Computed values

According to DFT-PBEsol, LaAlO3 (space group P-3m1) has a m$_{e}$* of 0.42 m_e.
At the DFT-PBEsol level, As4 Ba2 Fe2 O1 Ti2 (space group I4/mmm, tetragonal) shows a lattice parameter a of 3.987 Å, a cell length c of 26.47 Å, a density of 6.296 g/cm^3, a mean distance to the closest neighbouring atom of 2.474 Å, a distance from iron to the closest atom in its first coordination shell of 2.300 Å and a first-shell Fe bond distance (max.) of 2.300 Å. Experimentally, it has a = 4.028, c = 27.344 Å (298 K, diffraction).
At the GFN1-xTB (tight binding) level, Hf1 O8 Ti3 (space group Cm, monoclinic) (biaxial ε$_{∥}$ = +1.2%, (001) plane) shows a calculated electronic band gap of 1.89 eV.
At the SCAN level, Pb4 S1 Se3 (space group P-6m2, hexagonal) shows a m$_{e}$* of 0.26 m_e.
At the r2SCAN+rVV10 level, TaNbAl6 (space group C2/m) (C2/m order with 83% unlike pairs) (remark: doubtful: it includes the strain energy of another functional's geometry) shows a formation enthalpy of -0.43 eV per atom.
At the DFT-PBE level, In1 O3 Sc1 (space group R3c, rhombohedral) shows a C$_{13}$ of 105.3 GPa, a C$_{33}$ of 219.7 GPa and a C$_{44}$ of 66.53 GPa.
At the DFT-PBEsol level, Al1 Ga5 Sb6 (space group P3m1, trigonal) (remark: doubtful: the gap is so narrow that the bands may be crossed or inverted) shows a calculated lowest direct bandgap of 0.121 eV.
According to PET-OMat-S (machine-learned potential), Cu1 F4 P1 (space group Cmmm, orthorhombic) (at a pressure of 12 GPa) has a volume per atom of 11.4 A^3/atom.
At the PBE+U level, Cs3 Cu2 F9 Fe1 (space group P4/mmm, tetragonal) shows a formation enthalpy of -2.48 eV per atom.
According to mBJ, Te1 Zn1 has a calculated electronic band gap of 2.35 eV. In the lab, it shows a band gap of 2.2 eV (cubic, 298 K).
At the DFT (LDA) level, Al1 Hf1 La1 O6 Pb1 (space group F-43m, cubic) shows a harmonic average of the effective mass of holes over crystal directions of 0.846 m_e.
At the HSE06@PBE level, Na3AgH4O4 (space group Cm) shows a calculated electronic band gap of 2.78 eV.
According to GW (G0W0 from PBE), Ge2SSe (space group Pmn21) (+2.4% biaxial strain in the (010) plane) has a calculated lowest direct bandgap of 1.558 eV. As measured, unstrained Ge2SSe (alloy, Pnma) has a smallest direct gap of 1.38 eV (polarised absorption and photoreflectance).
According to DFT-PBEsol, PbCa2F6 (space group P-3m1) (remark: without LO-TO splitting) has a highest-frequency Γ mode without LO–TO splitting of 388 cm-1.
At the DFT-PBEsol level, In1 N3 Sc1 Y1 (space group Cm, monoclinic) shows a lattice parameter a of 14.44 Å, a lattice parameter b of 3.315 Å, a cell length c of 6.560 Å, a density of 6.330 g/cm^3, a mean distance to the closest neighbouring atom of 2.279 Å and a lattice parameter β (conventional cell) of 103.8 °.
According to DFT (r2SCAN), Nb1 O6 Sr2 Ti1 (space group P4/mmm, tetragonal) has a DOS near E$_{F}$ (about ±0.2 eV) of 0.205 states/eV per atom.
According to PET-OMat-S (machine-learned potential), Ba1 Fe1 Sn1 Te4 (space group I-4, tetragonal) has a volume per atom of 37.5 A^3/atom.
At the PBEsol+D3(BJ) level, C2 Ge1 Si1 (space group P-6m2, hexagonal) (biaxially strained by +1.5% in the (0001) plane, cell otherwise fixed) shows a calculated electronic band gap of 1.11 eV.
According to DFT-PBE, Si4 Ti3 Zr1 (space group Cmc2$_{1}$, orthorhombic) has a DOS near E$_{F}$ (about ±0.4 eV) of 0.402 states/eV per atom.
At the DFT (r2SCAN) level, Cs2 S5 Si3 Sr8 (space group Fmm2, orthorhombic) shows a density of 3.364 g/cm^3, a mean distance to the closest neighbouring atom of 2.867 Å, a lattice parameter a of 12.12 Å, a lattice parameter b of 16.45 Å, a cell length c of 12.00 Å and an average of the 3 shortest interatomic distances from the Cs site of 3.322 Å.
According to PET-OMat-S (machine-learned potential), a sheet of Pt2STe (+1% uniaxial strain along a shortest lattice vector) has a ΔE vs. the undeformed cell of 0.643 meV/atom and a 2D uniaxial stress σ (positive in tension) of 0.623 N/m.
At the DFT-PBE level, O3 Sr1 Ti1 (space group R3m, rhombohedral) (biaxial ε$_{∥}$ = +0.75%, (11-20) plane) shows an ε(0) of 93.3. In the lab, unstrained O3 Sr1 Ti1 (Pm-3m) shows a static permittivity of 300 (microwave).
According to RPBE, Hf1 Mo1 O8 V2 (space group P2, monoclinic) has a calculated electronic band gap of 0.00 eV.
At the SevenNet-0 (machine-learned potential) level, In3AlO6 (space group R32) (R3 order with 38% unlike pairs) shows a formation enthalpy of -1.91 eV per atom.
At the DFT-PBEsol level, Co2 Ir1 Ni1 Pt4 (space group P4/mmm, tetragonal) shows a density of 17.66 g/cm^3, a mean distance to the closest neighbouring atom of 2.609 Å, a lattice parameter a of 3.197 Å, a cell length c of 10.57 Å and an average of the 14 shortest interatomic distances from the Pt site of 2.787 Å.
At the DFT (LDA) level, Al2 As1 Sb1 (space group R3m, rhombohedral) (biaxial ε$_{∥}$ = +2%, (11-20) plane) shows a ΔE vs. the undeformed cell of 8.336 meV/atom and a mean biaxial stress (tension positive) of 2.557 GPa.
According to DFT (r2SCAN), Hf1 O4 Ti1 (space group Pc, monoclinic) (lattice parameters set to HfZrO$_{4}$ values) has a harmonic average of the effective mass of holes over crystal directions of 2.047 m_e.
According to DFT-PBE, rhombohedral double perovskite Ba$_{2}$BiTaO$_{6}$ (ε_[1-100] = -1%, uniaxial) (remark: doubtful: the cells may differ in a second way, such as a distortion that only some of them made, so their differences needn't come from the stated change) has a m$_{e}$* of 0.49 m_e.
At the DFT-PBE level, Cu2 Sc1 (space group I4/mmm, tetragonal) (biaxial ε$_{∥}$ = +1.6%, (001) plane) (remark: without LO-TO splitting) shows a highest-frequency Γ mode without LO–TO splitting of 253 cm-1.
According to DFT-PBEsol, Ag1 H2 Li1 (space group R-3m, rhombohedral) has a volume per atom of 9.1 A^3/atom.
At the DFT (r2SCAN) level, shandite Ni$_{3}$Pb$_{2}$S$_{2}$ (biaxial ε$_{∥}$ = -1.5%, (0001) plane) shows a ΔE vs. the undeformed cell of 3.109 meV/atom and a mean biaxial stress (tension positive) of -1.736 GPa.
At the PBE+D3 level, Cu1 La1 S1 Te1 (space group P2$_{1}$/c, monoclinic) (biaxial ε$_{∥}$ = +0.75%, (010) plane) shows a volume per atom of 23.7 A^3/atom. Experiment gives unstrained Cu1 La1 S1 Te1 (P21/c) a volume of 23.46 Å³/atom (153 K, diffraction).